1. Ba6Zn2HgIn3 in #71: DFT-r2SCAN longest distance from In to its first shell of neighbours 3.655 Å
2. CdAlF5 in #71: optB88-vdW volume 13.6 Å³ per atom
3. Rb2O in #225, cell parameters taken from K2O: DFT-HSE06 Poisson's ratio (Hill average) 0.361, longitudinal speed of sound in a polycrystal 4.041 km/s, transverse speed of sound in a polycrystal 1.882 km/s, elastic Debye temperature 225.9 K
4. Fr2NiH4 in #139, P = 4.5 GPa: PET-MAD-S 1.6 (machine-learned potential) volume 20.4 Å³ per atom
5. C4H8N10O8 in #2, P = 3 GPa: rVV10 lowest optical phonon at the zone centre (negative if imaginary) 61.41 cm⁻¹
6. NaBa2O6At in Fm-3m, -3.6% uniaxial strain along [001], other dimensions held: mBJ calculated smallest direct gap 2.917 eV
7. PbWO4 in #141: DFT-PBEsol elastic Debye temperature 201.5 K
8. In3PAs2 in #6, Pm-type order, 50% pairs of dissimilar atoms: MS0 (remark: doubtful: it includes the strain energy of another functional's geometry) energy of formation -0.25 eV per atom
9. Se2F in C2/m: DFT (LDA) Poisson's ratio (Hill average) 0.278
10. AgAlSiO4 in #82: DFT-PBEsol shear modulus (Hill average) 32.02 GPa, Young's modulus (Hill average) 85.50 GPa, elastic constant C11 128.4 GPa, elastic constant C12 53.82 GPa, elastic constant C13 74.42 GPa
11. ordered W0.5Mo0.5AsBr in #156: r2SCAN+D3(BJ) energy of formation -0.21 eV per atom
12. LaAg2Pb2 in #139: HSE03 calculated band gap 0.00 eV
13. AlB2-type CrB2 in P6/mmm, +2% biaxial strain in the (0001) plane: HSEsol calculated band gap 0.00 eV [observed: unstrained CrB2 (P6/mmm): band gap 0 eV (a metal, no gap)]
14. layered LiCrO2, FM ordering: DFT-PBEsol energy of formation -2.09 eV per atom
15. RbGaBr6 in #1: SCAN (remark: doubtful) hole mass (harmonic mean over directions) 3.036 m_e
16. Co3Ir2Si5 in #12, uniaxial strain ∥ [100]: -0.8%: DFT-PBEsol volume 11.8 Å³ per atom
17. CrMoCN in #156: r2SCAN+rVV10 density of states within about 0.2 eV of the Fermi level 0.501 states/eV per atom, mean Fermi velocity 4.091 10⁵ m/s
18. LaOs2Cd2C in #123: BLYP calculated band gap 0.00 eV
19. Mn2Pt3 in I4/mmm: MACE-MPA-0 (machine-learned potential) (remark: not the ground state; without LO-TO splitting) top optical phonon 241 cm⁻¹
20. tetrataenite (NiFe), uniaxial strain ∥ [110]: +2.25%: vdW-DF2 net moment 1.70 μB per atom [observed: unstrained Fe0.5Ni0.5 (alloy, Fm-3m): saturation moment per atom 1.65 μB (magnetisation)]
21. Zn3PrBi2 in P-3m1: DFT-PBEsol volume 22.4 Å³ per atom
22. RuN4 in #2: DFT-r2SCAN (remark: doubtful: the average over energy may be far from the value at the Fermi level itself, and can even change the other way) density of states within about 0.2 eV of the Fermi level 0.262 states/eV per atom
23. SnBiS in #12, P = 6 GPa: rev-vdW-DF2 volume 26.1 Å³ per atom
24. NdRu2AsP in #107, cell parameters taken from LaRu2AsP: DFT-PBEsol mean distance to the nearest neighbour 2.516 Å, mean distance from the Nd site to its 22 nearest neighbours 3.481 Å
25. Mn2SbBi in #166, cell parameters taken from Sc2SbBi: PET-OMat-S (machine-learned potential) shear modulus (Hill average) 13.35 GPa, Young's modulus (Hill average) 34.74 GPa, elastic constant C11 46.79 GPa, elastic constant C12 19.86 GPa, elastic constant C13 21.76 GPa, elastic constant C33 42.03 GPa
26. ordered PdS0.5Se0.5 in #115: DFT-PBEsol (remark: without LO-TO splitting) top optical phonon 386 cm⁻¹
27. Pt3Co3Ni4 in #156: DFT (LDA) net moment 0.83 μB per atom
28. Ni2AgCu5 in Pmm2, -1% uniaxial strain along [100]: DFT-HSE06 calculated band gap 0.00 eV
29. Sc6Si2BC in #12: PET-OMat-S (machine-learned potential) (remark: without LO-TO splitting) top optical phonon 479 cm⁻¹
30. BaRu2SiP in #107, uniaxial strain ∥ [001]: -2%: DFT-HSE06 calculated band gap 0.00 eV
31. Ca6Al2O in #225, cell parameters taken from Ca6In2O: DFT-HSE06 density of states within about 0.2 eV of the Fermi level 0.891 states/eV per atom, elastic constant C11 10.64 GPa, elastic constant C12 43.82 GPa, elastic constant C44 34.76 GPa
32. Ag2MnWO6 in #146: DFT-HSE06 largest spin moment on one atom 2.970 μB, median energy of the optical transitions 5.702 eV